Compound & Space group & System & Method & Atomic volume [A^3/atom] & expt. \\
\hline
trigonal Al3NP2 & P3m1 & - & PET-OMat-S (machine-learned potential) & 17.2 & - \\
trigonal IrNi3Au6Al2 & P3m1 & - & DFT (PBEsol) & 15.5 & - \\
rhombohedral In2Ga3As2Sb3 & R3m & (0001) plane strained biaxially by +1.6% & r2SCAN meta-GGA & 29.5 & - \\
monoclinic Sc6Mn3AlGa2C3 & C2/m & ε_[100] = -1.6%, uniaxial & DFT (PBEsol) & 14.7 & - \\
tetragonal CuTlS2 & P-4m2 & - & MACE-MPA-0 (machine-learned potential) & 22.9 & CuTlS2 (I-42d): volume 21.87 Å³/atom (diffraction) \\
Ta5WMn4 & P4/mmm & at 3 GPa & PET-OMat-S (machine-learned potential) & 14.8 & - \\
tetragonal Nb2VMo & P4/mmm & - & DFT (PBEsol) & 15.8 & - \\
rhombohedral antimony(III) telluride (Sb2Te3) & R-3c & ε_[1-100] = -2%, uniaxial & TM & 35.4 & unstrained Sb2Te3 (R-3m): volume 31.24 Å³/atom (diffraction) \\
tetragonal Ge2Sn3ZnO6 & P4mm & at a pressure of 1 GPa & rVV10 & 16.4 & - \\
tetragonal Hf2VIn & P4/mmm & (001) plane strained biaxially by +1% & r2SCAN meta-GGA & 19.7 & - \\
half-Heusler LiInSn & F-43m & - & DFT (PBEsol) & 24.7 & volume 24.80 Å³/atom (diffraction) \\
monoclinic Sc6TeSe4 & C2/m & - & MACE-MPA-0 (machine-learned potential) & 22.1 & - \\
monoclinic C5F3BrOS & P21/c & - & HSE06+D3 & 16.9 & - \\
monoclinic C28H18N2O2 & P21/c & at a pressure of 3 GPa & rVV10 & 8.2 & C28H18N2O2 (P21/c) at ambient pressure: volume 9.75 Å³/atom (296 K, diffraction) \\
orthorhombic Zr3Sc3Rh4In6 & Amm2 & - & r2SCAN meta-GGA & 19.9 & - \\
monoclinic Ga3SbN2As2 & Pm & - & r2SCAN meta-GGA & 19.3 & - \\
NbWMo2Rh2 & Imm2 & - & DFT (PBEsol) & 15.5 & - \\
Ni2Si & Pnma & -1% uniaxial strain along [010] & PET-OMat-S (machine-learned potential) & 10.9 & unstrained Ni2Si (Pnma): volume 10.92 Å³/atom (diffraction) \\
monoclinic Ni7PdAl4 & Pm & - & HSE06 hybrid DFT & 11.6 & - \\
C4H5F2NO2 & P21/c & at 4.5 GPa & rVV10 & 7.7 & C4H5F2NO2 (P21/c) at ambient pressure: volume 9.49 Å³/atom (293 K, diffraction) \\
alpha-tin monoselenide & Pnma & ε_[001] = +1.5%, uniaxial & rev-vdW-DF2 & 27.5 & unstrained SnSe (Fm-3m): volume 27.27 Å³/atom (diffraction) \\
omega-molybdenum & - & - & HSE06 hybrid DFT & 15.8 & Mo (Im-3m): volume 15.57 Å³/atom (diffraction) \\
tetragonal MnNi2Al5 & I4/mmm & - & DFT (PBEsol) & 13.0 & - \\
tetragonal Pt8Zr & I4/mmm & - & SG4 & 15.4 & - \\
orthorhombic Ni3Fe3Cu2 & Cmmm & - & DFT (PBEsol) & 11.0 & - \\
cubic V3Ag & Pm-3m & - & PET-OMAD-S (machine-learned potential) & 13.9 & - \\
TaTiW4 & C2/m & - & PET-MAD-S 1.6 (machine-learned potential) & 16.3 & - \\
monoclinic ordered Hf0.5Zr0.5V2 & Cm & - & HSE06 hybrid DFT & 16.3 & - \\
trigonal TaTi5C4 & P3m1 & - & HSE12s & 12.2 & - \\
trigonal WSn2S4Se2 & P3m1 & - & BEEF-vdW & 24.7 & - \\
Mg2Hf2SnO8 & C2/m & - & DFT (PBEsol) & 12.6 & - \\
PrRhNiSnSb & P4/nmm & - & DFT (PBEsol) & 19.6 & - \\